First-principles data

DFT (PBEsol) gives indium in Cmce a density of states within about 0.4 eV of the Fermi energy of 0.296 states/eV per atom, a polarization-averaged intraband plasma energy of 5.049 eV and a directionally averaged resistivity–mean free path product of 22.97 10⁻¹⁶ Ω m². Measurements on In (I4/mmm) find a plasma energy of 10.9 eV (unrestricted Drude plus two-Lorentz fit). DFT (PBE) gives cubic BaFeO3 in Pm-3m (non-spin-polarized) a calculated band-gap energy of 0.00 eV. DFT (PBEsol) gives In4GaAlP6 in Cm (-1.5% uniaxial strain along [100]) an atomic volume of 23.4 Å³ per atom. r2SCAN meta-GGA gives Ga2AlSb3 in C2221 a bulk elastic modulus of 54 GPa. DFT (PBE) predicts that HfZr3O8 in P-4m2 (ε_biax = -0.75% in the (001) plane) has a calculated band-gap energy of 4.20 eV. DFT (PBE) gives NiCu3 in R-3m (+0.5% biaxial strain in the (0001) plane) a density of states within about 0.2 eV of the Fermi energy of 0.539 states/eV per atom, an average Fermi velocity of 5.265 10⁵ m/s and an E_strain of 0.263 meV atom⁻¹. r2SCAN meta-GGA predicts that BaPd2P2 in P4/mmm (at the lattice parameters of BaPd2As2) has a density of states within about 0.2 eV of the Fermi energy of 0.204 states/eV per atom. AM05 gives In2ScAlO6 in P-6m2 an atomic volume of 12.0 Å³ per atom. LDA+U predicts that ScCu2InO4 in C2/m (ε_biax = -4.5% in the (010) plane, all other strains zero) (remark: doubtful) has a hole effective mass (harmonic mean over directions) of 1.984 m0. DFT-LDA gives hexagonal lanthanum oxide in P-3m1 (+1% axial strain in the [0001] direction) a calculated band-gap energy of 3.74 eV. Experimentally, unstrained La2O3 (P-3m1) has a band gap of 6.0 eV (indirect, approximate). DFT (PBEsol) gives Fe2PtNi2 in Cm (ε_biax = +1.5% in the (001) plane) a maximum distance from Ni to its first-shell neighbors of 2.659 angstrom and an out-of-plane strain ε⊥ for the (001) orientation of -1.813 %. GFN1-xTB (tight binding) gives NbW2MoS8 in Pmm2 (ε_biax = -1% in the (010) plane) an atomic volume of 16.7 Å³ per atom. r2SCAN meta-GGA predicts that a two-dimensional crystal of Pt2SeTe (at the lattice parameters of Pt2STe) (remark: doubtful) has an electron work function of 4.66 eV. SevenNet-0 (machine-learned potential) gives Ag3Zn3CdSn in Pmm2 (remark: without LO-TO splitting) a highest-frequency Γ mode without LO–TO splitting of 175 cm^-1. DFT (PBEsol) predicts that SnSi3 in R-3m has a density of states within about 0.2 eV of the Fermi energy of 0.518 states/eV per atom and an average Fermi velocity of 7.940 10⁵ m/s. MACE-MPA-0 (machine-learned potential) gives copper antimony disulfide in R3m an atomic volume of 23.0 Å³ per atom. Measurements on CuSbS2 (Pnma) find a volume of 20.69 Å³/atom (diffraction). DFT (PBEsol) predicts that niobium phosphide in I41md (ε_biax = +1% in the (100) plane) has an atomic volume of 15.7 Å³ per atom. PET-OMat-S (machine-learned potential) gives ZrHfH2 in Pmm2 (remark: without LO-TO splitting) a highest-frequency Γ mode without LO–TO splitting of 1329 cm^-1. DFT (PBEsol) gives AuSbTe2 in P3m1 a calculated band-gap energy of 0.00 eV. PBE+D3(BJ) gives InVP2Cl2 in Amm2 a maximum distance from P to its first-shell neighbors of 2.554 angstrom. DFT (PBE) predicts that In2GaAlN4 in Cm (+1% axial strain in the [100] direction) has a cell length a of 12.48 angstrom, a lattice constant b of 3.354 angstrom, a c of 5.868 angstrom, a density of 5.859 g/cc, a mean nearest-neighbour (NN) spacing of 1.992 angstrom and a shortest bond length from Ga to its first coordination sphere of 1.935 angstrom. DFT (PBE) predicts that magnesium germanium phosphide in Pna21 (remark: without LO-TO splitting) has a highest-frequency Γ mode without LO–TO splitting of 373 cm^-1. DFT-LDA gives In2Ga3AuBi6 in P3m1 a calculated band-gap energy of 0.00 eV. DFT (PBEsol) predicts that zirconium titanate in Cm has an atomic volume of 13.2 Å³ per atom. MACE-MPA-0 (machine-learned potential) predicts that RuCo2PtSi8 in P4/mmm has a lowest optical-branch frequency at the BZ center (negative for an imaginary mode) of 67.92 cm^-1. DFT (PBE) gives monoclinic hafnium oxide ([001], [010] shear strain component = +5.4%) a CBM effective mass of 1.54 m0. HSE06 hybrid DFT gives titanium dioxide in Fd-3m (-1.6% axial strain in the [001] direction) a calculated min. direct gap of 4.739 eV. In the lab, unstrained TiO2 (anatase, I41/amd) shows a smallest direct gap of 3.98 eV (experiment quoted from earlier work). PBE+D3(BJ) gives In3GaSe3S in P3m1 (ε_biax = +2.4% in the (0001) plane, all other strains zero) an E_strain of 7.917 meV atom⁻¹ and a mean in-plane normal stress in the tension-positive convention of 2.030 GPa. SevenNet-0+D3(BJ) (machine-learned potential) predicts that GeSiO4 in Imm2 has an atomic volume of 18.7 Å³ per atom. DFT (PBE) predicts that LiGeSi in R3m has a formation enthalpy of -0.06 eV per atom. DFT-LDA gives Sn4S3Se in Cmmm (ε_biax = +0.75% in the (001) plane) an atomic volume of 23.9 Å³ per atom. DFT (PBE) predicts that BaPbOS in R3m (+2% axial strain along [0001] at fixed cross-section) has a CBM effective mass of 0.30 m0.